formula	symmetry	system	theory	remark	result	experimental value
Y2Zr4C3N3	P-3m1	-	r2SCAN	-	volume 13 Å³/atom	-
In2BP3O12	P63/m	-	r2SCAN	-	density 3.84 g/cm³; energy above competing phases 11 meV/atom; cohesive energy 5.39 eV/atom	In2BP3O12 (hexagonal): density 3.901 g/cm³ (calculated from X-ray cell)
ZnAl2Te4	Pc	-	r2SCAN	-	density 4.78 g/cm³; energy above competing phases 6 meV/atom; cohesive energy 3.11 eV/atom	ZnAl2Te4 (I-4): density 4.9 g/cm³
SnSe, doped with 10^19.08 cm⁻³ Na, grown at 310 °C with anion share 1	-	-	VASP (PBEsol with hybrid band edges)	-	log10 of the holes per cm³ 19.08; log10 of the compensating charge per cm³ 12.71; supersaturation -0.0950 eV	-
Si: the Si(001) surface with 3 Si added, structure 8a8bb6	-	-	our DFT code (PBEsol)	-	energy from the start 0.21 eV	-
Nd3YTi4O14	R-3m	-	r2SCAN	-	density 5.75 g/cm³; energy above competing phases 35 meV/atom	-
LuOsSi (101) surface	Pnma	-	RPBE	-	adsorption energy of whole N2 in RPBE -0.83 eV	-
Y2PaPO4	R-3m	-	r2SCAN	-	formation energy -3.5 eV/atom	-
cation-first MgZn3Se3Te/Ga2In2PAs3 interface with Ga2In2PAs3 under +0.45% strain	-	-	HSE06 with PBE spin-orbit shift and PBE potential alignment	positive if it keeps its carrier in the second material	valence band offset 1.18 eV; conduction band offset 0.108 eV	-
YAlF6	R-3	-	r2SCAN+rVV10	-	density 3.61 g/cm³; energy above competing phases 63 meV/atom; cohesive energy 5.84 eV/atom	-
CsBa3Pb2F11	Cm	-	r2SCAN	-	net magnetic moment 0.0 μB/atom	-
RbK3Se4	C2	hydrogen interstitial	the study of a defect in HSE06 (on r2SCAN+rVV10's structures)	-	defect's donor level by HSE06, below the conduction-band bottom 1.62 eV; defect's acceptor level by HSE06, above the valence-band top 0.90 eV; defect's deepest level by HSE06, from the nearer band edge 0.90 eV	-
half-Heusler TiNiGe	F-43m	-	r2SCAN	-	net magnetic moment 0.0 μB/atom	-
ScGeSbO6	P-31c	-	r2SCAN	-	computed least direct gap 4.34 eV	-
GdScPd	P-62m	-	PBE	-	net magnetic moment 2.5 μB/atom	-
MgScAlO4	R3m	-	r2SCAN	-	bulk modulus 180 GPa	MgScAlO4 (rhombohedral YbFe2O4-type layered, R-3m): bulk modulus 143 GPa (300 K, high-pressure synchrotron powder XRD)